DFT results

Formula & Space group & Case & experiment & Theory & Atomic volume [Å³/atom] \\
\hline
trigonal Al$_{5}$GaPAs$_{5}$ & P3m1, trigonal & - & - & DFT-PBE & 18.4 \\
w-BN & P63mc & -0.8% biaxial strain in the (11-20) plane & unstrained BN (F-43m): volume 5.91 Å³/atom (diffraction) & DFT-PBEsol & 5.8 \\
Hf3NbN4 & Pm-3m & - & - & SevenNet-l3i5 (machine-learned potential) & 11.5 \\
hexagonal Zr$_{3}$Si$_{3}$N$_{8}$ & P$\bar{6}$, hexagonal & - & - & DFT-PBEsol & 13.5 \\
tetragonal Zn$_{3}$SeTe$_{2}$ & I$\bar{4}$m2, tetragonal & - & - & PBEsol+D3 & 25.2 \\
tetragonal TiZrSr$_{2}$O$_{6}$ & P4/mmm, tetragonal & under 3 GPa & - & rigid-ion Morse (force field) & 13.0 \\
Cu2ZnSnSe4 & Aem2 & - & Cu2ZnSnSe4 (I-42m): volume 22.93 Å³/atom (diffraction) & DFT-PBE & 24.2 \\
rutile FeF2 & P42/mnm & +1% uniaxial strain along [001] & unstrained FeF2 (P42/mnm): volume 12.16 Å³/atom (diffraction) & SevenNet-0 (machine-learned potential) & 12.8 \\
tetragonal copper aluminum ditelluride & I$\bar{4}$2d, tetragonal & - & - & PBE+D3(BJ) & 26.9 \\
orthorhombic TiZr$_{2}$HfO$_{8}$ & C222, orthorhombic & +2% isotropic strain within the (001) plane & - & PET-OMAD-S (machine-learned potential) & 13.5 \\
beta-Fe$_{2}$PO$_{5}$ & - & uniaxial strain ε = +0.5% along [110] & unstrained Fe2PO5 (I41/amd): volume 11.13 Å³/atom (17 K, diffraction) & DFT-PBEsol & 11.1 \\
HfCoIr2Si4 & Pm & -3% biaxial strain in the (001) plane & - & PET-MAD-S 1.6 (machine-learned potential) & 13.9 \\